Simulation summary

Crystal	Space group	System	Method	Theoretical minimum vertical band gap [eV]	experimental value
M'-yttrium orthotantalate	P2/c	+1% uniaxial strain along [010]	optB88-vdW	4.435	unstrained YTaO4 (C2/c): band gap = 5.0 eV (transmittance)